DFT results

formula & symmetry & theory & result & experiment \\
\hline
PdSeS & P2$_{1}$/c & HSE & calculated smallest direct gap 1.57 eV & PdSeS (alloy, Pbca): band gap = 0.65 eV \\
Bi$_{2}$HgO$_{4}$ & P2$_{1}$/c & HSE & calculated smallest direct gap 3.28 eV & - \\
Mg2Ta2V2O9 & P-3c1 & HSE & calculated smallest direct gap 2.66 eV; volumetric mass density 6.65 g/cm3; formation energy with respect to competing phases 3 meV per atom & - \\
CsCu$_{2}$PaS$_{4}$ & C2/m & HSE & calculated smallest direct gap 2.25 eV; calculated E$_{gap}$ with SO coupling 1.88 eV; volumetric mass density 4.93 g/cm3; formation energy with respect to competing phases -86 meV per atom & - \\
HgSbF$_{7}$ & Pnma & HSE & calculated smallest direct gap 4.12 eV; calculated E$_{gap}$ with SO coupling 3.80 eV & - \\
Ca$_{4}$Ge$_{2}$S$_{3}$ & P6$_{3}$/mmc & HSE & calculated smallest direct gap 1.62 eV; calculated E$_{gap}$ with SO coupling 1.19 eV & - \\
antimony pentoxide (Sb$_{2}$O$_{5}$) & C2/c & HSE & calculated smallest direct gap 2.47 eV; volumetric mass density 6.68 g/cm3 & density = 6.7 g/cm³ \\
ordered NaMo$_{3}$Se$_{1.5}$S$_{1.5}$ & P-3 & HSE & calculated smallest direct gap 0.40 eV & - \\